Crystal, Space group, System, Functional, Remark, Volume [Å³/atom], measured
V₂CAs₂, R3̄m, "biaxial ε∥ = +0.75%, (0001) plane", r2SCAN+D3(BJ), -, 14.7, -
BeCu₂GeS₄, Fmm2, -, SevenNet-0 (machine-learned potential), -, 17.5, -
V₇Cr₆, R3̄m, "biaxial ε∥ = +1.5%, (0001) plane", r²SCAN, -, 12.8, -
SbAuF6, Fm-3m, -, GGA-PBEsol, -, 20.4, -
ZnHgSSe, P3m1, "biaxial ε∥ = -4.5%, (101̄0) plane", HSE, -, 23.4, -
Si₅Ge₄Sn, Imm2, at 4 gigapascals, PET-OMat-S (machine-learned potential), -, 21.9, -
TiMoS2Te2, P-6m2, +2.25% biaxial strain in the (0001) plane, rev-vdW-DF2, -, 22.3, -
Rh₇Au₂, P3̄1m, -, DFT-LDA, -, 14.0, -
ScV₂Ga₄, I4/mmm, at 8 gigapascals, r²SCAN, -, 14.5, -
B₂AsN, P4̄m2, -, GGA-PBEsol, -, 9.4, -
Zr₃NiO, Cmcm, +1% uniaxial strain parallel to [100], PET-MAD-S 1.6 (machine-learned potential), -, 16.2, -
Cs₂AuH₅, I4mm, -, MS2, -, 23.0, -
Zr₆HgZn, Pm3̄, -, PET-OMat-S (machine-learned potential), -, 21.4, -
Ge₄SiC₅, R3m, -, rev-vdW-DF2, -, 12.7, -
In2Ga3As3Sb2, R3m, +0.75% uniaxial strain along [0001], optPBE-vdW, -, 29.2, -
GaVO₄, Cmcm, +0.75% uniaxial strain parallel to [100], r²SCAN, -, 11.5, -
GeC, P3m1, at 5 gigapascals, GGA-PBEsol, -, 11.7, -
Sr₂Pt₃LiSb₄, P4̄m2, -, r2SCAN+SOC, -, 23.5, -
Ti₄GaSn, P6̄m2, "biaxial ε∥ = +1%, (0001) plane", MS-PBEl, -, 17.4, -
Ba₂FeTaO₆, P4/mmm, "biaxial ε∥ = -0.8%, (001) plane", PET-OMat-S (machine-learned potential), not the ground state, 13.8, -
TiMo₅, P3̄m1, -, PET-OMAD-S (machine-learned potential), -, 15.3, -
CoNiW₂P₄, P3̄m1, at 3 gigapascals, r²SCAN, -, 13.1, -
CoPtPd₂, I4̄m2, -, r²SCAN, -, 14.2, -
HfZr7C4As, R3m, -, MS-PBEl, -, 17.7, -
Co5CuAl4, P4/mmm, at 10 GPa, vdW-DF2, -, 11.4, -
Bi₄SnTe₄, C2/m, -, PET-OMAD-S (machine-learned potential), -, 33.5, -
C₁₆H₈Br₂N₂O₂, P2₁/c, -, HSE06+D3, -, 11.6, "volume 11.51 Å³/atom (298 K, diffraction)"
P₄S₉, P2₁/c, +2% uniaxial strain parallel to [100], rVV10, -, 25.0, unstrained P4S9 (P21/c): volume 25.03 Å³/atom (diffraction)
Mn₆CoPtNi₄, Amm2, -, r²SCAN, -, 12.8, -
MgYCu4, F-43m, -, GGA-PBEsol, -, 15.1, -
Ni₄Cu₅Ru₃, P3m1, -, GGA-PBEsol, -, 11.8, -
Ge₄SSe₂Te, I4̄2m, -, r2SCAN-L, -, 28.3, -